Simulation summary

Task: estimate the DFT (LDA) result for InB3N4 in P-43m (remark: without LO-TO splitting).
Answer: top zone-centre optical mode 1013 cm^-1

Task: estimate the DFT (PBE) result for ZnAl in R-3m (with the lattice vectors of CdAl).
Answer: mean NN distance 2.943 Å and ⟨dNN⟩ (Zn site, 12-fold coordination) 3.060 Å

Q: What does LAK give for Ni₂H in R-3m (+1% [0001] uniaxial strain) (remark: doubtful)?
A: The strain energy Es is 0.578 meV atom⁻¹ and the uniaxial stress σ (positive in tension) is 2.289 GPa.

Q: What does DFT (PBEsol) give for Pb3SnSeTe3 in P4/mmm (+1% uniaxial strain along [110])?
A: The cell volume per atom is 31.7 Å³/atom.

Task: estimate the PW91 result for a nanosheet of TaSe₂ (uniaxial strain of -2% in the sheet plane, transverse to the shortest primitive vector).
Answer: N(E) within ~0.2 eV of EF 0.792 states/eV per atom

Task: estimate the DFT (r2SCAN) result for TaNb₂WO₈ in P-1.
Answer: longest O bond length in the first coordination shell 2.106 Å

Q: What does SevenNet-0 (machine-learned potential) give for Ba₂SnRuO₆ in P4/mmm?
A: The Voigt–Reuss–Hill shear modulus is 68.91 GPa, the modulus of elasticity (Hill average) is 177.2 GPa, the Poisson's ratio νH in the Hill approximation is 0.285, the longitudinal sound velocity vl (polycrystalline) is 5.755 km s⁻¹, the shear sound speed (polycrystalline) is 3.154 km s⁻¹ and the elastic Debye temperature θD is 432.8 K.

Q: What does DFT (PBE) give for HfZrO4 in P-4m2 (+1.6% biaxial strain in the (001) plane, other dimensions held)?
A: The strain energy Es is 10.16 meV atom⁻¹ and the mean in-plane stress σ∥ (positive = tensile) is 8.734 GPa.

Task: estimate the PBE+D3(BJ) result for HfTiI₈ in P2.
Answer: shortest Ti–neighbor distance in the first coordination shell 2.579 Å and longest Ti bond length in the first coordination shell 2.950 Å

Task: estimate the DFT (PBEsol) result for TaNbTi₂Al₁₂ in Pmmm.
Answer: cell volume per atom 15.6 Å³/atom

Q: What does r2SCAN+rVV10 give for BN in P-6m2?
A: The cell volume per atom is 8.8 Å³/atom.
Measurements on BN (F-43m) find a volume of 5.91 Å³/atom (diffraction).

Task: estimate the DFT (LDA) result for a nanosheet of FeSe (in-plane strain: +0.5%, biaxial) (remark: doubtful).
Answer: N(E) within ~0.2 eV of EF 0.674 states/eV per atom, strain energy Es 0.552 meV atom⁻¹ and average in-plane stress (tensile positive) 0.456 N/m

Q: What does PET-OMAD-S (machine-learned potential) give for Sn6C5Ge in P3m1 (remark: doubtful: it includes the strain energy of another functional's geometry)?
A: The formation energy from the elements is 0.74 eV/atom.

Q: What does Stillinger-Weber (force field) give for Cd₄HgS₅ in R3m?
A: The Voigt–Reuss–Hill shear modulus is 37.59 GPa, the modulus of elasticity (Hill average) is 93.95 GPa, the single-crystal elastic constant C11 is 115.8 GPa, the single-crystal elastic constant C12 is 37.19 GPa, the single-crystal elastic constant C13 is 34.14 GPa and the single-crystal elastic constant C33 is 120.0 GPa.

Task: estimate the MACE-MPA-0 (machine-learned potential) result for Cs₂Y₂S₃O in Pm.
Answer: formation energy from the elements -2.02 eV/atom

Q: What does DFT (PBE) give for CdZn2Te3 in P3m1 (+2% uniaxial strain along [1-100], other dimensions held) (remark: doubtful)?
A: The ε(0) is 13.0.